How well do first-principles methods describe perovskite InCrO3?

Néel temperature: measured: 93 K (from susceptibility and heat capacity) | calculated: r2SCAN+U 62 K